Computed values

We ran DFT-HSE06 on monoclinic Mg₂Ca₄Sb₃As (space group Cm, #8) (at the lattice parameters of Sr₄Mg₂Sb₃As) and found that its calculated smallest direct gap is 1.527 eV.
We ran HSE12s on orthorhombic In₂Ga₃P₄Sb (space group Imm2, #44) (at the lattice parameters of Ga₃In₂As₄Sb) and found that its calculated smallest direct gap is 0.399 eV.
We ran DFT-HSE06 on orthorhombic Nb₂MgO₅ (space group Cmcm, #63) and found that its calculated smallest direct gap is 1.275 eV.
We ran DFT-HSE06 on tetragonal Cd₃S₂Se (space group P4̄m2, #115) and found that its calculated smallest direct gap is 1.776 eV.
We ran M08-HX on La4Se3SCl4 (space group Pm) (+2.4% biaxial strain in the (001) plane) and found that its calculated smallest direct gap is 4.364 eV.
We ran DFT-HSE06 on Ga2O3 (space group Ia-3) (at 4.5 GPa) and found that its calculated smallest direct gap is 4.633 eV. Experimentally, Ga2O3 (β, C2/m) at ambient pressure has a smallest direct gap of 4.9 eV (ARPES).
We ran DD-PBE0 on monoclinic SiAs (space group C2/m) and found that its calculated smallest direct gap is 1.534 eV. Experiment gives it a band gap of 1.45 eV (powder, diffuse reflectance).
When rhombohedral Au₃Na₂KSbP (space group R3m, #160) (ε_biax = -1.6% in the (0001) plane) is calculated with DFT-r2SCAN, the calculated smallest direct gap is 0.467 eV.